DFT results

[r²SCAN] intermetallic LiCu₃ [No. 166]: volume = 11.5 Å³ per atom
[LDA] MgZn4SeTe4 [Imm2], +1.2% uniaxial strain along [001]: volume = 27.3 Å³ per atom
[rev-vdW-DF2] α-HgS, biaxially strained by -4.5% in the (101̄0) plane: volume = 23.4 Å³ per atom [lab value: unstrained HgS (P3221): volume = 23.55 Å³/atom (diffraction)]
[r2SCAN+D3(BJ)-ATM] Ga5BAs6 [Pmm2]: volume = 20.8 Å³ per atom
[rev-vdW-DF2] AlTe [R-3m]: volume = 31.5 Å³ per atom
[HSE] intermetallic WRh₃ [No. 194]: volume = 13.8 Å³ per atom [lab value: volume = 14.00 Å³/atom (diffraction)]
[r²SCAN] BaSr3Cu4Sb4 [C2/m]: volume = 26.9 Å³ per atom
[GGA-PBEsol] hafnium zirconium niobium nitride (HfZr₂NbN₄) [No. 25]: volume = 11.3 Å³ per atom
[r2SCAN-L] lithium palladium antimonide (Li₂PdSb) [No. 216]: volume = 16.1 Å³ per atom
[PET-MAD-S 1.6 (machine-learned potential)] gold arsenide (Au₃As) [No. 221]: volume = 29.1 Å³ per atom
[PET-OMat-S (machine-learned potential)] MnBeZn2O4 [I-42m], -0.8% uniaxial strain along [110]: volume = 11.1 Å³ per atom
[GGA-PBEsol] intermetallic IrAgCu₃ [No. 8], biaxially strained by +2.4% in the (001) plane: volume = 13.5 Å³ per atom
[MACE-MPA-0+D3(BJ) (machine-learned potential)] ordered BaHf₀.₅Zr₀.₅O₃ [No. 225], biaxially strained by -1% in the (001) plane: volume = 14.7 Å³ per atom
[r²SCAN] PdAu2InSb2 [P-4m2]: volume = 23.1 Å³ per atom
[r²SCAN] AgZn₂BO₄ [No. 121]: volume = 10.4 Å³ per atom
[r2SCAN+D3(BJ)+SOC] Y3Li2Ag [P4/mmm]: volume = 24.6 Å³ per atom